When Heusler NbCo2Al (space group Fm-3m) (-1.5% uniaxial strain along [001]) is calculated with vdW-DF2, the DOS near EF (about ±0.2 eV) is 0.300 states/eV per atom, the average band velocity magnitude at EF is 3.453 10⁵ m/s, the spin polarization near the Fermi level is 86.00 %, the maximum atom-resolved spin moment is 1.016 μB, the E_strained − E_unstrained is 1.689 meV/atom and the uniaxial tensile stress (negative in compression) is -2.550 GPa. When unstrained NbCo2Al (Fm-3m) is measured, the ordered moment is 0.67 μB (for Co).

When Mn2AgSnTe4 (space group I-42m) (on the lattice of Mn2AgSnSe4) is calculated with DFT-LDA, the DOS near EF (about ±0.2 eV) is 0.420 states/eV per atom and the maximum atom-resolved spin moment is 3.811 μB.

When TiBrI2 (space group Ama2) (+2% uniaxial strain along [010]) is calculated with r²SCAN+D3(BJ), the DOS near EF (about ±0.2 eV) is 0.597 states/eV per atom, the spin polarization near the Fermi level is 99.80 %, the maximum atom-resolved spin moment is 0.927 μB, the E_strained − E_unstrained is 0.819 meV/atom and the uniaxial tensile stress (negative in compression) is 0.347 GPa.

When VPdN2 (space group I-42d) is calculated with DFT (r2SCAN), the DOS near EF (about ±0.2 eV) is 0.681 states/eV per atom.